Simulation summary

Task: estimate the r2SCAN+rVV10 result for rhombohedral BaBi₂As₂ (space group R3̄m).
Answer: atomic volume 32 A^3/atom

Task: estimate the r2SCAN result for hexagonal SrPd₂Ag₃ (space group P6/mmm).
Answer: atomic volume 20 A^3/atom

Task: estimate the r2SCAN+rVV10 result for monoclinic SnBr₄ (space group P2₁/c).
Answer: atomic volume 35 A^3/atom
In the lab, it shows a volume of 38.96 Å³/atom (diffraction).

Q: What does r2SCAN give for orthorhombic Mo₅Cr (space group Cmmm)?
A: The atomic volume is 15 A^3/atom.

Q: What does r2SCAN give for orthorhombic Li₄Ge₂F (space group Cmmm)?
A: The atomic volume is 14 A^3/atom.

Q: What does r2SCAN give for K2YbNb6Cl18 (space group R-3)?
A: The atomic volume is 24 A^3/atom.

Q: What does r2SCAN give for rhombohedral RbNp(AsO₄)₂ (space group R3̄)?
A: The atomic volume is 17 A^3/atom.

Task: estimate the r2SCAN+rVV10 result for monoclinic CsTeS₂ (space group P2/c).
Answer: atomic volume 37 A^3/atom

Task: estimate the r2SCAN+U+rVV10 result for monoclinic SrMnCl₆ (space group C2/c).
Answer: atomic volume 24 A^3/atom

Q: What does r2SCAN give for hexagonal NaLiCO₃ (space group P6̄2m)?
A: The atomic volume is 11 A^3/atom.
In experiments on NaLiCO3 (P1), the volume is 10.78 Å³/atom (295 K, diffraction).

Task: estimate the r2SCAN+rVV10 result for monoclinic Y₄SbTeSe₂ (space group P2/m).
Answer: atomic volume 26 A^3/atom

Q: What does r2SCAN give for monoclinic Ba₅Ag₂Au₅ (space group C2/m)?
A: The atomic volume is 31 A^3/atom.